DFT results

C7H10NO5P [P-1] by rVV10 => average volume per atom 9 Å^3/atom [expt.: volume 9.23 Å³/atom (100 K, diffraction)]